Computed values

crystal  symmetry  method  average volume per atom [Å^3/atom]  lab value
HfO2  P4_2/nmc  PBEsol  11  HfO2 (P21/c): volume = 11.53 Å³/atom (diffraction)